- YScCu₂(110) surface [P4/mmm], 7.0-Å-thick slab: HISS WF 3.30 eV
- La₂Ta₂O₅Se₂(101) surface [I4/mmm], 12.0-Å-thick slab: HSE06 (remark: doubtful: it includes the strain energy of another functional's geometry) surface formation energy 0.84 J/m²
- Hf₂ZrC₃ [C2/m], neutral zirconium vacancy, 24 atoms per supercell, pure elements as reference: r2SCAN formation energy 9.82 eV
- 16H polytype of cadmium iodide [P6₃mc], 2D slab, 1-layer: HLE16 ionization potential 8.06 eV
- Bi₂AsS [R-3m]: PBEsol lowest q = 0 optical phonon frequency ν_opt (minus sign if imaginary) 52.03 cm-1
- CoPt₂Ni [Cm]: r2SCAN unit-cell edge length a 5.398 angstrom, b-axis length 5.398 angstrom, unit-cell edge length c 11.25 angstrom
- ordered SnS₁.₂Se₀.₈ [P-3m1], neutral sulfur vacancy (site 2 of 3), simulation box of 45 atoms: r²SCAN+rVV10 computed largest gap near EF 0.661 eV, computed energy gap between occupied and unoccupied states 0.661 eV; vs measured: undoped SnS1.2Se0.8 (alloy, P-3m1): band gap 1.71 eV (300 K, piezoreflectance)
- ordered YCuGe₀.₅Sn₀.₅ [P3m1], neutral tin vacancy, 24 atoms per supercell, pure elements as reference: PBEsol formation energy 3.09 eV
- PdNi₂Si₄(10-11) surface [R-3m], 12.6-Å-thick slab: HSE06 computed band-gap energy 0.00 eV
- CaSc₂Pt₃ [P4/mmm]: HSE06 density of states within about 0.2 eV of the Fermi energy 0.449 states/eV per atom
- Rh₂CuAl₈(010) surface [C2/m], 6.8-Å-thick slab: LDA density of states within about 0.2 eV of the Fermi energy 0.514 states/eV per atom
- ScHfZn₂(110) surface [Fm-3m], 9.3-Å-thick slab: LDA computed band-gap energy 0.00 eV